First-principles data

Cu2 Ir1 Zn3 Zr3 [P6̄2m] by DFT-r2SCAN → volume 16 Å³/atom
Al1 As5 Ga2 Tl2 [R3m] by HSEsol → volume 25 Å³/atom
Cd1 I4 Li2 [I4̄2m] by DFT-r2SCAN → volume 38 Å³/atom
ZnCdGa4O8 [F-43m] by GFN1-xTB (tight binding) → volume 12 Å³/atom
Al3 Bi3 Cd2 Te3 Zn1 [Cm] by DFT-r2SCAN → volume 32 Å³/atom
Co5 Pt1 [Cmmm] by DFT-HSE06 → volume 13 Å³/atom
Ni2SnSb [P-6m2], +1.2% biaxial strain in the (0001) plane by DFT-r2SCAN → volume 17 Å³/atom
Ru3Ir [Pmm2] by OFR2 → volume 14 Å³/atom
SrRhAl4Si2 [P4/mmm] by DFT (LDA) → volume 18 Å³/atom
magnesium orthogermanate (Mg₂GeO₄) [Imma], +2% uniaxial strain along [001] by DFT-PBEsol → volume 10 Å³/atom [measured: unstrained Mg2GeO4 (Fd-3m): volume = 10.01 Å³/atom (diffraction)]
Ba1 Sn1 Sr1 [F4̄3m] by DFT-r2SCAN → volume 46 Å³/atom
TaNbPd2 [P4mm] by vdW-DF3-opt1 → volume 16 Å³/atom